First-principles data

Task: estimate the r2SCAN+rVV10 result for HgCdBr2 (R-3m).
Answer: volume 30.8 Å³ per atom

Task: estimate the r²SCAN result for SrTcO4F (C2/m).
Answer: volume 19.1 Å³ per atom

Q: What does r²SCAN give for Ga₈RuY₂ (P4/mmm, No. 123)?
A: The volume is 18.4 Å³ per atom.

Q: What does r²SCAN give for Ba5RhIn (C2/c)?
A: The volume is 48.2 Å³ per atom.

Task: estimate the r²SCAN result for PtNiCo₂N (P4/mmm, No. 123).
Answer: volume 10.9 Å³ per atom

Task: estimate the r2SCAN+rVV10 result for In₂TeSe (P4mm, No. 99).
Answer: volume 27.5 Å³ per atom

Q: What does r²SCAN give for PdPr₂RaO₅ (P4/mbm, No. 127)?
A: The volume is 15.6 Å³ per atom.

Q: What does r²SCAN give for Ba8RhAu3 (C222)?
A: The volume is 48.1 Å³ per atom.

Q: What does r2SCAN+rVV10 give for RbNaB2Cl8 (R-3m)?
A: The volume is 23.6 Å³ per atom.

Q: What does r2SCAN+rVV10 give for NaPuSnBr6 (P-31c)?
A: The volume is 32.9 Å³ per atom.

Task: estimate the r²SCAN result for ZrMg₂S₄ (Cmcm, No. 63).
Answer: volume 18.8 Å³ per atom

Experimentally, Sr3(PO4)2 (R-3m) has a volume of 12.69 Å³/atom (diffraction).
Q: What does r²SCAN give for Sr3(PO4)2 (P21/c)?
A: The volume is 17.6 Å³ per atom.

Q: What does r²SCAN give for SnAl₃Pt₂Ca₂ (Cm, No. 8)?
A: The volume is 20.4 Å³ per atom.

Q: What does r2SCAN+U give for Lu2NiMnO6 (P21/c)?
A: The volume is 10.5 Å³ per atom.

Q: What does r²SCAN give for HfMnIrAl (I-4m2)?
A: The volume is 15.8 Å³ per atom.

Q: What does r²SCAN give for VCr2Mn (Immm)?
A: The volume is 13.2 Å³ per atom.

Task: estimate the r2SCAN+rVV10 result for SrCa2PbS4 (Imma).
Answer: volume 24.8 Å³ per atom

Q: What does r²SCAN give for PaTl₃F₇ (Cm, No. 8)?
A: The volume is 20.5 Å³ per atom.

Task: estimate the r2SCAN+rVV10 result for C₁₇H₁₃N₃O₂S (P1̄, No. 2).
Answer: volume 9.7 Å³ per atom

Task: estimate the r²SCAN result for AlGa₂Ir₂NiZr₃ (Amm2, No. 38).
Answer: volume 16.7 Å³ per atom

Q: What does r2SCAN+rVV10 give for MgK₂Br₃F (Immm, No. 71)?
A: The volume is 25.7 Å³ per atom.

Q: What does r²SCAN give for Np₂MgCaO₈ (Cmmm, No. 65)?
A: The volume is 13.4 Å³ per atom.

Q: What does r²SCAN give for Mg₉Sc₂Y (R3̄m, No. 166)?
A: The volume is 24.1 Å³ per atom.

Task: estimate the r2SCAN+rVV10 result for AlHgSeBr (P3m1, No. 156).
Answer: volume 29.0 Å³ per atom